First-principles data

With GGA-PBEsol, we obtain for rhombohedral dibarium nitride (R-3m, rhombohedral) a volume of 33 Å³ per atom. Experiment gives it a volume of 35.03 Å³/atom (293 K, diffraction).

Calculations on rhombohedral NaP3 (R-3m, rhombohedral) with r²SCAN (remark: doubtful: it relaxed to a cell whose proportions differ from the given one's by over 8%) yield a volume of 32 Å³ per atom.

Calculations on hexagonal Y3ZrB8 (P6/mmm, hexagonal) with GGA-PBEsol yield a volume of 11 Å³ per atom.

With MS2, we obtain for Ta3Sn (Pm-3n) a volume of 18 Å³ per atom. In the lab, it shows a volume of 18.36 Å³/atom (diffraction).